DFT results

InGaAlP3 (space group P3m1), (11-20) surface, 4.0 Å film by PBEsol => nearest-neighbor distance averaged over all atoms 2.329 angstrom, distance between the top and bottom atomic planes of the slab 2.686 angstrom, shortest interatomic contact 2.284 angstrom
K2NiF4-type barium orthoplumbate by PET-OMAD-S (machine-learned potential) => cell volume per atom 17.6 Å³/atom [measured: volume 17.53 Å³/atom (diffraction)]